Calculations on a 2D sheet of In4Al2Te3Se3 with PBE+D3(BJ) (remark: doubtful) yield an E_vac − E_VBM of 5.30 eV.
With PBE+D3(BJ), we obtain for a 2D sheet of ZrHf2S6 (No. 162) (1 ML) an E_vac − E_VBM of 6.35 eV.
Calculations on a 2D sheet of Al6Te2SSe3 with rSCAN (remark: doubtful) yield an E_vac − E_VBM of 5.96 eV.
Calculations on a 2D sheet of Bi3SbTe6 (No. 6) (2L) with HSE06@PBE yield an E_vac − E_VBM of 5.16 eV.
Calculations on the (11-20) surface of Be2BiI (P3m1) (6.2 Å film) with PBEsol (remark: doubtful: the cells may differ in a second way, such as a distortion that only some of them made, so their differences needn't come from the stated change) yield an E_vac − E_VBM of 4.21 eV.
Calculations on the (100) surface of AgAuTe (Cmcm) (8.8 Å film) with PBEsol+D3(BJ) yield an E_vac − E_VBM of 4.79 eV.
Calculations on the (10-11) facet of Mg2CaSb2 (No. 164) (14.2 Å thick film) with HSE06 yield an E_vac − E_VBM of 5.28 eV.
Calculations on the (100) surface of ZrTiO4 (C2) (4.9 Å film) with PBEsol yield an E_vac − E_VBM of 7.95 eV.
Calculations on a 2D sheet of SnMgBr6 with HSE06 yield an E_vac − E_VBM of 8.21 eV.
Calculations on the (010) facet of ordered Ge0.5Si0.5O2 (No. 14) (4.4 Å thick film) with PBEsol yield an E_vac − E_VBM of 8.61 eV.
With r2SCAN, we obtain for the (010) surface of TiGeO4 (Cmmm) (16.3 Å film) an E_vac − E_VBM of 8.01 eV.
Calculations on the (11-20) facet of ordered AlP0.75Sb0.25 (No. 160) (9.9 Å thick film) with PBEsol yield an E_vac − E_VBM of 4.99 eV.
With PBEsol+D3, we obtain for a sheet of BiSbTe3 (C2/m) (1 layer) an E_vac − E_VBM of 5.00 eV.
With HSEsol, we obtain for a 2D sheet of CoC2N2S2 (No. 12) (2L) an E_vac − E_VBM of 5.80 eV.
Calculations on the (001) facet of cristobalite-type germania (No. 92) (18.0 Å thick film) with r2SCAN yield an E_vac − E_VBM of 8.33 eV.
Calculations on a (110) film of CsCl (about 8 Å thick) with LDA yield an E_vac − E_VBM of 5.64 eV.
Calculations on a 2D sheet of zirconium diselenide with PBE yield an E_vac − E_VBM of 5.51 eV.
With r2SCAN, we obtain for the (010) facet of lanthanum orthoantimonate (No. 60) (12.9 Å thick film) an E_vac − E_VBM of 5.47 eV.
With PBE+D3(BJ), we obtain for the (110) surface of stishovite (SiO2) (P42/mnm) (11.9 Å film) an E_vac − E_VBM of 7.94 eV. As measured, SiO2 (amorphous) has an ionisation energy of 9.4 eV.
With HSE06, we obtain for bromine on the tellurium site in a sheet of MoSTe (1 of 12 replaced) (remark: doubtful) an E_vac − E_VBM of 5.04 eV.
With HSE06, we obtain for a 2D sheet of bismuth iodide (No. 162) (1 ML) an E_vac − E_VBM of 7.09 eV. Experiment gives BiI3 (R-3) an ionisation energy of 6 eV (film, ultraviolet photoelectron spectroscopy).
With LDA, we obtain for the (010) surface of Ga2AlAs3 (Imm2) (18.1 Å film) an E_vac − E_VBM of 5.27 eV.
Calculations on a 2D sheet of bismuth telluride chloride (No. 186) (3L) with r2SCAN (remark: doubtful) yield an E_vac − E_VBM of 4.33 eV.
With HSE06, we obtain for the (110) surface of zinc-blende BP (F-43m) (19.2 Å film) an E_vac − E_VBM of 5.92 eV.
Calculations on the (110) facet of gallium antimonide (6.5 Å thick film) with r2SCAN yield an E_vac − E_VBM of 4.80 eV. Experimentally, it has an ionisation energy of 4.91 eV ((110) face).
With LDA, we obtain for a 2D sheet of AsSbSe2Te (No. 160) (2L) (remark: doubtful) an E_vac − E_VBM of 5.29 eV.
Calculations on the (111) facet of antifluorite magnesium stannide (No. 225) (15.6 Å thick film) with optB88-vdW yield an E_vac − E_VBM of 3.03 eV.
With PBE+D3(BJ), we obtain for the (010) facet of ordered Ge0.5Sn0.5O2 (No. 65) (9.8 Å thick film) an E_vac − E_VBM of 6.99 eV.
With r²SCAN+rVV10, we obtain for a (110)-oriented slab of aluminum antimonide (slab thickness of about 13 Å) an E_vac − E_VBM of 5.08 eV.
With LAK, we obtain for the (010) surface of B4N3P (Cm) (6.8 Å film) an E_vac − E_VBM of 5.92 eV.
Calculations on a sheet of CdGeCl6 with optB88-vdW yield an E_vac − E_VBM of 7.78 eV.
With HSE06@PBE, we obtain for the (11-20) surface of Ga2PAs (P3m1) (5.9 Å film) an E_vac − E_VBM of 5.84 eV.